First-principles data

Compound & Space group & observed & Theory & Computed energy gap [eV] \\
\hline
silver aluminum oxide (AgAlO$_{2}$) & I$\bar{4}$2d & AgAlO2 (Pna21): band gap 2.95 eV (powder) & N12 & 1.0 \\
C$_{9}$H$_{7}$N$_{3}$OS & P$\bar{1}$ & - & HSE06+D3 & 3.2 \\